Simulation summary

LiO2 [R-3m]; r2SCAN+rVV10; volume per atom: 8.8 Å³/atom; vs experiment: LiO2 (Fm-3m): volume = 8.59 Å³/atom (diffraction)
K3P2Cl9 [P321]; PBE; volume per atom: 33.5 Å³/atom